Computed values

* MgZn3Se3Te [P3m1]: DFT-LDA computed smallest valence-to-conduction band gap at the same k-point 0.383 eV
* epsilon-InSe [P-6m2]: r2SCAN meta-GGA computed smallest valence-to-conduction band gap at the same k-point 0.861 eV [observed: band gap 1.31 eV (4 K, near-band-edge photoluminescence peak)]
* Mg4CdZnO6 [P2/m]: HSE06 hybrid DFT computed smallest valence-to-conduction band gap at the same k-point 4.272 eV
* AgScSe2 [I-42d]: HSE06 hybrid DFT computed smallest valence-to-conduction band gap at the same k-point 2.984 eV, hole effective mass (harmonic mean over directions) 1.482 m_0
* ordered AlP0.8Sb0.2 [Imm2]: HSE06 hybrid DFT computed smallest valence-to-conduction band gap at the same k-point 1.209 eV
* CsAu3S2 [P-3m1]: MS1 computed smallest valence-to-conduction band gap at the same k-point 2.487 eV
* MgSb4O8 [P-1]: SCAN0 computed smallest valence-to-conduction band gap at the same k-point 3.813 eV
* CaBeAsH [P3m1], using the SrBeAsH cell parameters: DFT (PBEsol) computed smallest valence-to-conduction band gap at the same k-point 2.163 eV
* NaIrS2 [P3m1]: GW (G0W0 from r2SCAN) computed smallest valence-to-conduction band gap at the same k-point 2.051 eV
* ZrSnPtS6 [P3m1], +0.75% shear, axes [11-20] and [1-100]: rev-vdW-DF2 computed smallest valence-to-conduction band gap at the same k-point 1.129 eV
* KNaZnTe2 [I-4m2]: GW (G0W0 from r2SCAN) computed smallest valence-to-conduction band gap at the same k-point 2.288 eV
* CdHgTe2 [P-4m2], at 8 GPa: HSE06 hybrid DFT computed smallest valence-to-conduction band gap at the same k-point 1.072 eV
* TlTaF6 [R-3m]: HSE06 hybrid DFT computed smallest valence-to-conduction band gap at the same k-point 7.001 eV
* SrAgAsO4 [Cmcm], on the lattice of CaAgAsO4: MS-B86bl computed smallest valence-to-conduction band gap at the same k-point 2.596 eV
* RbBiS2 [R3m], using the CsBiS2 cell parameters: HSE06 hybrid DFT computed smallest valence-to-conduction band gap at the same k-point 2.501 eV
* K2ThCl4IBr [Cm]: DD-PBE0 computed smallest valence-to-conduction band gap at the same k-point 7.199 eV